C10H8Cl2CuI2N2 (space group P-1), +0.5% uniaxial strain along [100] by r2SCAN+D3(BJ) -> cell volume per atom 13.4 Å³ per atom [measured: unstrained C10H8Cl2CuI2N2 (P-1): volume 13.66 Å³/atom (120 K, diffraction)]
Mg2Al2O5 (space group P63/mmc) by PBEsol -> polycrystalline transverse sound velocity 4.085 km s⁻¹, Θ_D (elastic) 630.3 K
ZrTa₂C₃ (space group I4/mmm), uniaxial strain ∥ [100]: +1.2% by SevenNet-0 (machine-learned potential) -> energy difference ΔE with respect to the unstrained lattice 1.581 meV atom⁻¹, uniaxial normal stress (compression negative) 3.584 GPa
Mn₄C (space group Pm-3m) by r2SCAN+rVV10 -> D(E) averaged from about 0.2 eV below to about 0.2 eV above E_F 0.673 states/eV per atom, spin polarization around the Fermi energy -40.66 %, largest single-site spin moment (m_max) 3.991 μB
ZrTiVN₃ (space group P3m1), +2.4% biaxial strain parallel to (0001) by PET-OMat-S (machine-learned potential) -> cell volume per atom 10.5 Å³ per atom
CuZnInO₃ (space group P3m1) by v2-sregTM -> D(E) averaged from about 0.2 eV below to about 0.2 eV above E_F 0.842 states/eV per atom
C₂₂H₃₂Se₄ (space group P-1) by HSE06+D3(BJ) -> computed bandgap 2.28 eV
PtCoGeSi (space group P4mm) by MACE-MPA-0 (machine-learned potential) -> formation energy from the elements -0.31 eV atom⁻¹